crystal	symmetry	system	measured	method	calculated Eg [eV]
ScInN2	P4/mmm	-	-	GW (G0W0 from PBE)	0.8
Al2 Lu1 O6 Y1	P-3m1	biaxial ε∥ = +0.8%, (10-10) plane	-	AM05	3.4
Lu1 O8 Ta2 Y1	P2	-	-	SCAN	4.5
Bi2 Sc2 Se3 Te3	Cm	-	-	PBE+rVV10L	0.4
Bi1 Li2 Nb1 O6	R3	biaxial ε∥ = -2%, (0001) plane	-	PBE0@PBE	3.7
C2 Ge1 Si3	Cc	-	-	DFT-HSE06	0.8
cubic BaZrO3	-	uniaxial strain ∥ [110]: -0.8%	unstrained BaZrO3 (Pm-3m): band gap = 4.93 eV (powder, diffuse reflectance)	vdW-DF-cx	3.0
HfPtSn	F-43m	-	-	PBE0	1.9
Ge2 Pb1 Si1	Cm	P1 configuration, 50% heteroatomic pairs	-	DFT-PBEsol	0.0
InGaSe2	-	sheet	-	DFT (LDA)	1.7
Ba2 O6 Pb1 W1	I4/m	using the Ba2CaWO6 cell parameters	-	RPBE	1.6
alpha-Si3N4	P31c	biaxial ε∥ = -1.2%, (0001) plane	unstrained Si3N4 (P31c): optical gap = 5.6 eV (powder, diffuse reflectance edge)	DFT-PBEsol	4.8
Bi1 O6 Pb2 Ta1	R-3	-	-	PBE0@PBE	3.6
2H-WSe2	P6_3/mmc	-	band gap = 1.2 eV (n-type)	DFT-r2SCAN	1.1
O3 P2	Pccn	-	-	PBE0	4.3
alpha-SnO	P4/nmm	-	band gap = 0.7 eV	DFT-PBEsol	0.0